Simulation summary

r2SCAN+D3(BJ) predicts that the (11-20) facet of rhombohedral In2Ga2BAs5 (space group R3m) (t_film = 8.0 Å) has an EA of 4.05 eV.
DFT (PBEsol) predicts that a neutral La vacancy in LaIr3Ni2 (space group P6/mmm) (36-atom cell) has a N(E) within ~0.4 eV of EF of 1.046 states/eV per atom.
HSE06 hybrid DFT predicts that hexagonal tungsten carbide (space group P-6m2) has a N(E) within ~0.4 eV of EF of 0.098 states/eV per atom.
DFT-LDA predicts that the (001) surface of Mg5Rh4Ga2 (space group P-1) (7.5 Å film) (remark: doubtful: it includes the strain energy of another functional's geometry) has an E_surf of 1.94 J/m2.
r2SCAN+D3(BJ)-ATM gives the (11-20) surface of CaHgO2 (space group P63/mmc) (8.9 Å film) a theoretical minimum direct band gap of 2.572 eV.
DFT-LDA predicts that a neutral Sc vacancy (3-fold site) in Sc3C (space group R-3m) (36-atom cell) has a N(E) within ~0.4 eV of EF of 1.190 states/eV per atom.
MACE-MPA-0 (machine-learned potential) predicts that the (100) facet of orthorhombic YWN3 (space group Ama2) (t_film = 7.5 Å) has an E_surf of 1.17 J/m2.
DFT (PBEsol) gives zircon scandium vanadate a bulk elastic modulus of 160 GPa. In the lab, it shows a bulk modulus of 178 GPa (zircon, 300 K, high-pressure powder XRD).
r2SCAN meta-GGA predicts that the point defect Pb_{Al} in Ti4AlN3 MAX phase (dopant: Pb, 12.5%) has a lattice parameter a of 2.988 angstrom, a c of 23.48 angstrom, a mean dopant–neighbour distance over the 12 closest atoms of 2.938 angstrom and a lattice volume change on a per-atom basis of 0.875 %.
r2SCAN meta-GGA gives the point defect C_{i}^0 in hexagonal SrZnSi (space group P63/mmc) (24-atom simulation cell) (remark: doubtful: the average over energy may be far from the value at the Fermi level itself, and can even change the other way) a N(E) within ~0.4 eV of EF of 0.247 states/eV per atom.
HSE06 hybrid DFT gives Zr substituting for Ta in MgTa2O6 (space group P42/mnm) (1 in 8) a theoretical largest energy gap near the Fermi level of 4.348 eV and a theoretical HOMO-LUMO gap of 0.000 eV. In experiments on undoped MgTa2O6 (P42/mnm), the band gap is 4.28 eV (absorption edge in optical transmission).
r2SCAN meta-GGA gives orthorhombic IrIn3 (space group Cmcm) an E_form of -0.24 eV/atom.
PET-OMat-S (machine-learned potential) gives the point defect Si_{C} (next to 3 Ta and 3 V) in rhombohedral TaNbVC2 (space group R3m) (1/14 substitution) a ΔE_sub of 2.60 eV.
HISS+SOC predicts that the (100) facet of beta-silver aluminate (t_film = 13.4 Å) has an EA of 3.91 eV.
HISS predicts that monoclinic AsSBr (space group P21/m) has a theoretical energy band gap of 2.16 eV. Experimentally, AsSBr (phase not stated) has a band gap of 2.5 eV (thermal gap from conductivity, conductivity versus temperature).
r2SCAN+rVV10 predicts that rhombohedral CrTi3TaC5 (space group R3m) has a N(E) within ~0.4 eV of EF of 0.287 states/eV per atom, a spin polarization around the Fermi energy of 39.53 % and a largest local magnetic moment (spin contribution) of 2.118 Bohr magnetons.
HSE06 hybrid DFT predicts that stannite copper cadmium germanium selenide (space group I-42m) has a theoretical HOMO-LUMO gap of 0.925 eV.
r2SCAN+D3(BJ)-ATM gives Ba substituting for La in LaYbS3 (space group Cmcm) (1 in 6) a ΔE_sub of 2.39 eV.
r2SCAN+SOC gives the point defect Sn_{Nb}^0 (site 5 of 6) in orthorhombic Nb14PtSn (space group Cmmm) (32-atom supercell, elemental reference states) (remark: doubtful: it includes the strain energy of another functional's geometry) an E_form of -0.20 eV.
DFT (PBEsol) predicts that Sr2AgB2S6 (space group C2/m) has a theoretical energy band gap of 0.00 eV.
DFT (PBEsol) predicts that hcp aluminum has an average volume per atom of 16.3 Å^3/atom. In the lab, Al (Fm-3m) shows a volume of 16.41 Å³/atom (diffraction).
DFT (PBEsol) predicts that the (100) facet of tetragonal Ba2UCuO6 (space group I4/m) (t_film = 8.5 Å) has an average nearest-neighbor distance ⟨dNN⟩ of 2.065 angstrom, a vertical distance between the film's topmost and bottommost nuclei of 7.769 angstrom and a smallest interatomic separation of 1.800 angstrom.
DFT (PBEsol) gives monoclinic CuHgO2 (space group C2/m) a lattice parameter a of 6.861 angstrom, a lattice parameter b of 2.947 angstrom, a c of 6.267 angstrom, a ρ of 8.973 g/cc, an average nearest-neighbor distance ⟨dNN⟩ of 1.945 angstrom and a lattice angle β of the conventional cell of 120.1 degrees.
r2SCAN meta-GGA predicts that a neutral Al-on-Co antisite in CoAl3 (space group Cmcm) (24-atom cell, Al-rich) has an E_form of 0.94 eV.
r2SCAN meta-GGA gives rhombohedral ordered IrSbTe0.75S0.25 (space group R3) an average electron effective mass of 0.44 m_e.
r2SCAN meta-GGA gives As substituting for S (next to 2 Ag and 2 Pt) in Pt2AgS4 (space group P2/m) (1 in 16) a net μ_spin per cell of 1 Bohr magnetons and a largest local magnetic moment (spin contribution) of 0.319 Bohr magnetons.
r2SCAN+SOC predicts that the (11-20) surface of SrYAu2Zn2 (space group P-3m1) (9.1 Å film) has an E_surf of 1.08 J/m2.
HSE06 hybrid DFT predicts that the point defect Ca_{Sc} (site 1 of 2) in tetragonal Sc2GaAl3N6 (space group P4mm) (1/8 substitution) (remark: doubtful: it includes the strain energy of another functional's geometry) has a ΔE_sub of 5.29 eV.
revTPSS gives the point defect Y_{Hf}^0 in tetragonal YHfSb (space group P4/nmm) (24-atom simulation cell) a N(E) within ~0.4 eV of EF of 0.777 states/eV per atom.
WC gives the (100) facet of tetragonal BaPd2InAl (space group P4/nmm) (t_film = 4.6 Å) (remark: doubtful) a N(E) within ~0.2 eV of EF of 0.489 states/eV per atom.
DFT (PBEsol) predicts that the point defect Zn_{Ga} (5-fold site) in orthorhombic La2Cu4Ga3Sn (space group C222) (1/9 substitution) has a ΔE_sub of 0.74 eV.
r2SCAN+D3(BJ)-ATM gives a sheet of HfP2O6F2 (space group P-3m1) (2 layers) an EA of 2.78 eV.